DFT results

Task: estimate the DFT (r2SCAN) result for Ga4Al2As3Sb3 (P3m1) (-3% biaxial strain in the (0001) plane).
Answer: average volume per atom 24.7 Å³/atom

Task: estimate the DFT-PBEsol result for AgCd2GaSe4 (Cm).
Answer: average volume per atom 26.3 Å³/atom

Q: What does rev-vdW-DF2 give for ZnAl2Se4 (R-3m) (+3% biaxial strain in the (0001) plane)?
A: The average volume per atom is 24.7 Å³/atom.
As measured, unstrained ZnAl2Se4 (I-4) has a volume of 23.58 Å³/atom (diffraction).

Q: What does DFT-PBEsol give for Cu3TaS3Te (R3m) (under uniaxial strain of +1% in the [1-100] direction)?
A: The average volume per atom is 21.4 Å³/atom.

Task: estimate the DFT-PBEsol result for WMoN2 (P-6m2).
Answer: average volume per atom 10.0 Å³/atom

Q: What does MACE-MPA-0 (machine-learned potential) give for Fe3CoPdMn (P3m1) (at 5 GPa)?
A: The average volume per atom is 12.2 Å³/atom.

Q: What does DFT (r2SCAN) give for Zr3Pd2Ni2Bi2As2 (Pm)?
A: The average volume per atom is 19.1 Å³/atom.

Task: estimate the DFT (r2SCAN) result for K3RbCl8F4 (I4/mmm).
Answer: average volume per atom 24.9 Å³/atom

Task: estimate the MACE-MPA-0 (machine-learned potential) result for Ni5CoPd3Pt (Pmm2).
Answer: average volume per atom 12.9 Å³/atom

Q: What does MACE-MPA-0 (machine-learned potential) give for La6Sn3O2 (I4/mmm) ((001) in-plane biaxial strain of +0.8%)?
A: The average volume per atom is 29.6 Å³/atom.

Task: estimate the DFT-PBEsol result for ZnPbSeTe (P3m1).
Answer: average volume per atom 32.5 Å³/atom

Q: What does SOGGA give for Hf5C4O (R-3m)?
A: The average volume per atom is 12.0 Å³/atom.